First-principles data

Compound	Symmetry	System	Method	Result	experiment
HfZrCN	R3m	(11-20) surface, 6.5 Å film	DFT-PBEsol	mean distance to the nearest neighbour 2.132 Å; distance between the film's outermost nuclei 4.799 Å; shortest distance between two atoms 2.097 Å	-
zirconium silicon sulfide	P4/nmm, No. 129	(100) facet, 8.8 Å thick film	DFT-HSE06	theoretical band gap 0.00 eV	bulk ZrSiS (tetragonal layered, P4/nmm): band gap = 0 eV (metallic, no gap)